How well do first-principles methods describe MnRuAs (P-62m)?

Volume
- expt.: 14.76 Å³/atom (diffraction)
- calculated, MACE-MPA-0 (machine-learned potential): 14.96 Å³/atom
- calculated, SevenNet-l3i5 (machine-learned potential): 14.89 Å³/atom
- calculated, r2SCAN meta-GGA: 14.76 Å³/atom
- calculated, r²SCAN+rVV10: 14.61 Å³/atom
- calculated, DFT (PBEsol): 14.25 Å³/atom
- calculated, SevenNet-0 (machine-learned potential): 14.9 Å³/atom
- calculated, DFT (PBE): 14.8 Å³/atom
- calculated, LAK: 15.29 Å³/atom

Net moment
- expt.: 1.3 μB (saturation moment per atom, Fe2P type)
- expt.: 1.32 μB/atom (from the saturation magnetisation)
- calculated, PBE+rVV10L: 1.334 μB/atom
- calculated, DFT (PBE): 1.326 μB/atom
- calculated, DFT (PBEsol): 1.306 μB/atom
- calculated, r²SCAN+rVV10: 1.367 μB/atom
- calculated, revPBE: 1.327 μB/atom
- calculated, DFT-LDA: 1.3 μB/atom
- calculated, LAK: 1.372 μB/atom
- calculated, r2SCAN meta-GGA: 1.354 μB/atom

Lattice constant c
- expt.: 3.619 Å
- expt.: 3.614 Å (diffraction)
- calculated, DFT (PBE): 3.614 Å
- calculated, DFT (PBEsol): 3.57 Å

Lattice constant a
- expt.: 6.518 Å
- calculated, DFT (PBEsol): 6.442 Å
- calculated, DFT (PBE): 6.521 Å